| crystal | space group | case | method | remark | result | expt. |
|---|---|---|---|---|---|---|
| CrRh3 | Pm-3m | +3.6% uniaxial strain along [111] | r2SCAN+SOC | - | net spin moment 0.4 μ_B/atom | - |
| Br3 K1 Yb1 | No. 221 | under biaxial strain of +0.75% in the (111) plane | PBEsol | - | V/N 34 Å3/atom | - |
| B3 In1 N4 | No. 8 | - | B3LYP | - | computed E_g (direct) 1.881 eV | - |
| Ca1 Cl4 Sn1 | No. 12 | - | TASK | doubtful | harmonic average of the effective mass of holes over crystal directions 1.262 m_e | - |
| CeZnGe | P63/mmc | - | PBEsol | - | calculated density 7.454 g cm⁻³; average nearest-neighbor distance 2.664 Å; cell length a 4.180 Å; lattice constant c 8.188 Å; average Ce-site bond length (12 nearest neighbors) 3.165 Å | - |
| C1 Ge3 Si2 | No. 156 | P = 2 GPa | rMS-RPBEl | - | density of states within about 0.4 eV of the Fermi energy 0.114 states/eV per atom | - |
| K2CdSiTe4 | Fmm2 | +2.25% biaxial strain in the (010) plane | PBEsol | - | V/N 33 Å3/atom | - |
| Mg7 S2 Se2 Te3 | No. 160 | - | HSE06 | - | cell length a 4.290 Å; lattice constant c 74.09 Å; calculated density 3.269 g cm⁻³; average nearest-neighbor distance 2.576 Å; shortest Se–neighbor distance in the first coordination shell 2.572 Å; longest center-to-vertex distance in the Se coordination polyhedron 2.606 Å | - |
| C3H20N4S10 | No. 42 | P = 0.5 GPa | rVV10 | - | lowest q = 0 optical phonon frequency ν_opt (minus sign if imaginary) 18.22 cm-1 | - |
| Al1 B1 Na2 O4 | No. 82 | - | r2SCAN | - | calculated density 2.988 g cm⁻³; average nearest-neighbor distance 1.737 Å; cell length a 4.856 Å; lattice constant c 6.966 Å; average Na-site bond length (4 nearest neighbors) 2.340 Å | - |
| Ag1 Cs1 S3 | No. 15 | +2% biaxial (001) strain at constant perpendicular cell length | GW (G₀W₀@PBEsol) | - | computed E_g (direct) 3.051 eV | - |
| Au1 O2 Sc1 | No. 166 | - | SevenNet-l3i5 (machine-learned potential) | - | V/N 14 Å3/atom | - |
| AuBiS2 | R-3m | - | PBEsol | - | heat of formation -0.1 eV/atom | - |
| carbon dioxide (CO2) | No. 14 | - | PBEsol | - | V/N 9 Å3/atom | CO2 (Pa-3): volume 14.82 Å³/atom (150 K, diffraction) |
| TiRhPtCu | Pmmm | - | HSE06 | - | V/N 14 Å3/atom | - |
| Al1 Pt2 Ti1 | No. 123 | in the unit cell of TiCu2Al | r2SCAN | - | average nearest-neighbor distance 2.572 Å; average Pt-site bond length (13 nearest neighbors) 2.723 Å | - |
| CuAu-ordered Ga2PAs | No. 115 | - | LDA | - | V/N 21 Å3/atom | - |
| F6 Tl1 U1 | No. 148 | - | HSE06 | - | computed electronic band gap 4.4 eV | - |
| Ba2 Ni3 P8 Pd1 | No. 115 | - | HSE06 | - | density of states within about 0.4 eV of the Fermi energy 0.262 states/eV per atom | - |
| Ge1 O8 Sn1 Sr4 | No. 65 | - | MS0 | - | computed E_g (direct) 3.359 eV | - |
| V5In | Cmmm | - | r2SCAN | - | Debye temperature Θ_D from the average sound velocity 450.1 K | - |
| Cu1 Pt7 | No. 225 | -1% [111] uniaxial strain | PBEsol | - | V/N 15 Å3/atom | unstrained Cu1 Pt7 (Fm-3m): volume 14.77 Å³/atom (diffraction) |
| Sn2 Y1 | No. 191 | - | SCAN | - | heat of formation -0.4 eV/atom | Sn2 Y1 (Cmcm): formation enthalpy -194.5 kJ/mol (direct isoperibol calorimetry) |
| chalcopyrite ZnGeAs2 | I-42d | at 0.5 GPa | PBEsol | - | bulk modulus B 71 GPa | - |